DFT results

Al3GaO6 (space group R3)
functional: DFT (PBEsol)
computed band gap: 4.42 eV
experiment: Al3GaO6 (alloy, R-3c): band gap = 7.88 eV (film, XPS energy-loss onset)

BaSrSbCl (space group P4/mmm), in the BaSrAsCl lattice
functional: DFT (PBEsol)
computed band gap: 0.00 eV

Li₂CdSiSe₄ (space group I4̄), (001)-plane biaxial strain: +2.4%
functional: HSE06@PBE
computed band gap: 3.28 eV

WSSe (space group P3̄m1), (0001)-plane biaxial strain: +1.5%
functional: LDA (VWN)
computed band gap: 0.63 eV
experiment: WSSe (P3m1): optical gap = 1.89 eV (film, 1 layer, 4 K, reflectance contrast and photoluminescence)

KSrCO₃F (space group P6̄m2), +3% (112̄0) biaxial strain, out-of-plane dimension fixed
functional: PBE0@PBE
computed band gap: 6.39 eV
experiment: unstrained KSrCO3F (P-6m2): optical gap = 6.36 eV (single crystal, UV transmission cut-off wavelength)

Sr₂SnTiO₆ (space group Fm3̄m)
functional: B3LYP
computed band gap: 5.01 eV

Li₂NiW₂O₈ (space group P1̄), -1.5% (010) biaxial strain, out-of-plane dimension fixed
functional: DFT (PBEsol)
computed band gap: 0.66 eV

Y₃Al₂ (space group P4₂/mnm)
functional: WC
computed band gap: 0.00 eV